Ag3Cu8AuO6 (C2/m), (20-1) surface by r2SCAN+U → valence band maximum below the vacuum level 5.6 eV
zirconium tungsten oxide (ZrW$_{3}$O$_{8}$) (P3m1, trigonal), temperature: 300 by r2SCAN+U → largest eigenvalue of κ$_{lat}$ (r2SCAN+U, phonon BTE, T = 300 K) 15.25 W m⁻¹ K⁻¹, average κ$_{L}$ at 300 K without isotope scattering (r2SCAN+U, phonon BTE) 13.33 W m⁻¹ K⁻¹, four-phonon scattering fraction for heat-carrying modes at 300 K from the Boltzmann transport equation with r2SCAN+U 2.3 %, phonon mean free path at 50% cumulative lattice thermal conductivity at 300 K (BTE, r2SCAN+U) 80.1 nm, a-axis lattice thermal conductivity κ$_{lat}$ at 300 K (r2SCAN+U, phonon BTE) 15.25 W m⁻¹ K⁻¹, r2SCAN+U phonon thermal conductivity in the b direction at 300 K from the Boltzmann transport equation 15.25 W m⁻¹ K⁻¹
Ac2Ti2O7 (Cmc21) by DFT-r2SCAN → heat of formation -3.6 eV/atom
Cu$_{3}$Hg$_{2}$Ga$_{3}$Ge$_{4}$Te$_{16}$ (P$\bar{4}$, tetragonal), temperature: 300 by Boltzmann equation in r2SCAN → mean κ$_{lat}$ at T = 300 K obtained by solving the phonon Boltzmann equation with r2SCAN force constants 1.44 W m⁻¹ K⁻¹, lattice contribution to the thermal conductivity along the least conducting axis at 300 K, calculated by solving the BTE with the r²SCAN functional 1.35 W m⁻¹ K⁻¹, highest-to-lowest directional ratio of lattice thermal conductivity κ$_{l}$ at 300 K obtained by solving the BTE with r2SCAN force constants 1.21, average relative linewidth ⟨Γ/ω⟩ at 300 K from the r2SCAN phonon Boltzmann equation 1.67 %, coherence fraction κ$_{C}$/(κ$_{P}$ + κ$_{C}$) at 300 K from r2SCAN BTE calculations 6.79 %
strontium zinc arsenide (SrZn$_{2}$As$_{2}$) (P$\bar{3}$m1, trigonal), temperature: 300 by DFT-r2SCAN → lattice contribution to the thermal conductivity at 300 K, maximized over direction (Boltzmann equation, r2SCAN functional) 5.87 W m⁻¹ K⁻¹, isotopically pure average lattice thermal conductivity at 300 K (r2SCAN, BTE) 5.05 W m⁻¹ K⁻¹, Γ$_{4ph}$/Γ$_{total}$ of heat-carrying phonons at 300 K (r2SCAN, BTE) 7.5 %, thermal-conductivity-weighted median phonon mean free path at 300 K from r2SCAN BTE calculations 45.8 nm, aa component of the lattice thermal conductivity tensor at 300 K (BTE with r2SCAN force constants) 5.87 W m⁻¹ K⁻¹, lattice contribution to the thermal conductivity along b at 300 K (Boltzmann transport, r2SCAN meta-GGA) 5.87 W m⁻¹ K⁻¹
rubidium telluride (Rb$_{2}$Te$_{2}$) (P$\bar{6}$2m, hexagonal) by DFT-HSE06 → calculated E$_{g}$ (direct) 1.75 eV, calculated electronic band gap E$_{g}$ with SOC included 0.95 eV
Sr$_{3}$CaAl$_{2}$Ir$_{2}$SbAsO$_{6}$ (Pc, monoclinic) by DFT-r2SCAN → calculated energy band gap 0.0 eV
Rh-Pd-Al compound RhPdAl$_{2}$ (Fm$\bar{3}$m, cubic), wavelength: 633, thickness: 10 by PBEsol, from the optical spectrum → plasma frequency of the Drude term 6.71 eV
copper cobalt oxide (CuCo$_{2}$O$_{4}$) (I4$_{1}$/amd, tetragonal) by Meep, on r2SCAN+U with the gap of HSE06 → extinction ratio of the wire grid at 248 nm 35.0 dB, WGP transmittance at 248 nm 38 %
zinc-blende AlAs (F$\bar{4}$3m, cubic) by DFT-r2SCAN → volume 23 Å3/atom; vs measured: volume = 22.67 Å³/atom (diffraction)
CeHf3O8 (P-1) by DFT-HSE06 → volume 12 Å3/atom
LaPd3Se4 (Pm-3n), (211) surface by DFT-r2SCAN → surface energy 0.7 J/m2
Li$_{2}$Zn$_{4}$W$_{4}$SiO$_{16}$F$_{6}$ (C2/m, monoclinic) by r2SCANh → volume 11 Å3/atom
magnesium zirconium nitride (Mg$_{4}$ZrN$_{4}$) (P$\bar{1}$, triclinic) by DFT-HSE06 → volume 13 Å3/atom
Lu-Sc-Mg-Ir compound Lu$_{3}$Sc$_{4}$MgIr$_{8}$ (Pm$\bar{3}$m, cubic) by DFT-r2SCAN → volume 17 Å3/atom
Ta-Ni-Os compound TaNiOs (Pnma, orthorhombic), (210)-oriented surface, treated as non-magnetic by DFT-r2SCAN → work function 4.9 eV